First-principles data

According to DFT (LDA), a sheet of SnPb3O4 [I4mm] (1 layer) (remark: doubtful) has an electron affinity of 2.20 eV.
At the DFT (LDA) level, a Zn_Mn center in MnFeNi6 [Fm-3m, No. 225] (1 out of 4) shows a density of states within about 0.4 eV of the Fermi level of 0.855 states/eV per atom, a spin polarisation near the Fermi level of -30.80 %, a net spin moment of the cell of 34.37 μB and a largest spin moment on one atom of 3.288 μB.
According to rev-vdW-DF2, a MoGeSi(110) slab [I4mm, No. 107] (11.5 Å thick film) has a calculated band gap of 0.00 eV.
At the DFT (LDA) level, a V_N^× center (site 2 of 8) in HfSi2N4 [Pm, No. 6] (supercell size: 28 atoms) shows a calculated gap between filled and empty levels of 0.000 eV.
According to BLYP, a (001) film of NiO (about 10 Å thick) (remark: doubtful) has a work function of 4.09 eV.
According to DFT (LDA), an In_Sb^× center (site 1 of 6) in In2Ga3AlSb6 [P1, No. 1] (supercell size: 24 atoms) has a calculated gap between filled and empty levels of 0.000 eV.
At the DFT (PBEsol) level, a L12 TiPt3(111) slab [Pm-3m, No. 221] (11.3 Å thick film) shows a surface energy of 2.03 J/m².
According to DFT (PBE), a CO2(0001) slab [P3121, No. 152] (6.1 Å thick film) has an ionization potential of 9.29 eV.
According to DFT (PBE), a Se_S^× center in a sheet of Ga2SeS (supercell size: 48 atoms) has an electron affinity of 3.72 eV.
According to SevenNet-0 (machine-learned potential), 2H-GaCuO2 has a formation energy of -1.36 eV per atom.
At the PBE+D3(BJ) level, an atomically thin sheet of FeCoO4 [P2/m, No. 10] (2 layers thick) shows a work function of 7.48 eV.
At the DFT (r2SCAN) level, a V_Ru^× center in MgRuSn4 [I4/mcm, No. 140] (pure-element reservoirs, 24-atom supercell) shows a formation energy of 2.49 eV.
According to DFT (PBEsol), a TaZrN(100) slab [P4/nmm, No. 129] (7.7 Å thick film) has a surface energy of 2.38 J/m².
At the DFT (LDA) level, a V_Si^× center (site 2 of 2) in GeSi3O8 [C2, No. 5] (supercell size: 24 atoms) shows a net spin moment of the cell of 4 μB and a largest spin moment on one atom of 0.724 μB.
At the PET-MAD-S 1.6 (machine-learned potential) level, InAlNSb [R3m] (remark: without LO-TO splitting) shows a highest zone-center phonon frequency of 683 cm⁻¹.
At the DFT (r2SCAN) level, a ZrTi2(11-20) slab [P-6m2, No. 187] (11.7 Å thick film) shows a density of states within about 0.2 eV of the Fermi level of 1.404 states/eV per atom.
According to DFT (PBEsol), the (001) surface of CoNi [Fd-3m] (6.9 Å film) has a mean distance to the nearest neighbour of 2.390 Å, a distance between the film's outermost nuclei of 5.117 Å and a shortest distance between two atoms of 2.380 Å.
According to r²SCAN+rVV10, SnPbZrTiO6 [R3m, No. 160] (remark: doubtful: the cell and its end members may not have kept one structure) has an energy of mixing from Pb2ZrTiO6 and Sn2ZrTiO6 in the R3m structure of 6.216 meV/atom.
At the non-SCC DFTB (tight binding) level, a Si2C(100) slab [Imm2, No. 44] (4.8 Å thick film) shows a surface energy of 1.72 J/m².
According to SCAN, a P_Se center (2-fold site) in Ba3SrH6N2Se12 [P-6, No. 174] (1 out of 12) has a net spin moment of the cell of 1 μB and a largest spin moment on one atom of 0.440 μB.
In the lab, GeSe (orthorhombic layered, Pnma) shows an ionisation energy of 5.48 eV (XPS). According to LAK, an atomically thin sheet of alpha-GeSe [Pnma, No. 62] (3 layers thick) has an ionization potential of 4.68 eV.
At the PBE+D3(BJ) level, an AgCuO4(110) slab [Imma, No. 74] (4.1 Å thick film) (remark: doubtful: it includes the strain energy of another functional's geometry) shows a surface energy of 0.24 J/m².
According to DFT (r2SCAN), an AlPS4(100) slab [I-4, No. 82] (11.1 Å thick film) has an electron affinity of 4.48 eV.
According to DFT (PBEsol), D024 ThPd3 has a density of states within about 0.4 eV of the Fermi level of 0.225 states/eV per atom.